At the HSE12 level, tetragonal Sr₂Fe₂OS₂Br₂ [I4/mmm] (remark: without LO-TO splitting) shows a highest phonon wavenumber at q = 0 (without LO–TO splitting) of 314 cm-1.
According to PBEsol, trigonal Pb₂CdS₂Se [P3̄m1] has a calculated minimum vertical band gap of 0.656 eV.
According to r2SCAN, ScHfZr3 [Cm] (+2.4% biaxial strain in the (001) plane, other dimensions held) (remark: without LO-TO splitting) has a highest phonon wavenumber at q = 0 (without LO–TO splitting) of 186 cm-1.
According to PBEsol, monoclinic Be₂TeO [Cm] has an isotropic aggregate VS of 2.531 km/s and a θD from elastic constants of 331.1 K.
According to N12-SX, Au2In [Fd-3m] has a calculated band gap of 0.00 eV.
At the r2SCAN level, orthorhombic ordered Ti₀.₅Zr₀.₅ [Pmma] (remark: doubtful: it relaxed to a cell whose proportions differ from the given one's by over 8%) shows a N(E) within ~0.2 eV of EF of 1.032 states/eV per atom, a mean carrier speed at the Fermi energy of 2.841 10⁵ m/s, a ħω_p (directional average) of 3.801 eV and a bulk resistivity × MFP, directional mean of 13.29 10⁻¹⁶ Ω m².
According to LDA, tetragonal Na₂Te [P4/nmm] has a cell volume per atom of 27.6 Å^3/atom. Measurements on Na2Te (Fm-3m) find a volume of 32.60 Å³/atom (diffraction).
According to MACE-MPA-0+D3(BJ) (machine-learned potential), monoclinic BaNbSbO₆ [Cm] has a Hill shear modulus of 38.52 GPa, a VRH Young's modulus of 98.99 GPa, a maximum phonon frequency at Γ (simulation cell) of 810.0 cm-1, an excess enthalpy over a mechanical mixture of C2/m BaNb₂O₆ and C2/m BaSb₂O₆ of 17.39 meV atom⁻¹, a νH of 0.285 and a longitudinal sound speed in the polycrystalline material of 5.015 km/s.
At the PET-OMat-S (machine-learned potential) level, monoclinic Nb₃Si₅As [C2] (on the lattice of Nb3Ge5As) shows a lowest optical phonon frequency at Γ (imaginary shown as negative) of 131.0 cm-1.
According to r2SCAN+D3(BJ), monoclinic TaNbO₂I₆ [Cm] (remark: doubtful) has a directional harmonic mean hole mass ⟨1/mh*⟩⁻¹ of 0.851 m₀.
At the r2SCAN level, rhombohedral AuAlS₂ [R3̄m] shows a one-third of the trace of the high-frequency dielectric tensor of 7.031, a n∞ (orientational average) of 2.652 and a double refraction (ne − no) of 0.365.
According to r2SCAN+D3(BJ), monoclinic PtSe₂O₈ [C2/m] (remark: doubtful: it relaxed to a cell whose proportions differ from the given one's by over 8%) has a maximum phonon frequency at Γ (simulation cell) of 1017 cm-1.
At the r2SCAN+D3(BJ) level, monoclinic HfTaNbSi₆ [P2] shows a N(E) within ~0.2 eV of EF of 0.206 states/eV per atom.
According to PET-MAD-S 1.6+D3(BJ) (machine-learned potential), cubic NaRa₂O₆Br [Fm3̄m] (-1.5% biaxial strain in the (001) plane) has a lowest optical phonon frequency at Γ (imaginary shown as negative) of 106.0 cm-1.
According to DD-RSH-CAM, triclinic ScBi₂SbS₆ [P1] (-1.2% uniaxial strain along [001]) has a calculated minimum vertical band gap of 2.528 eV.
According to r2SCAN, PdCu4In [Cmmm] has a calculated band gap of 0.00 eV.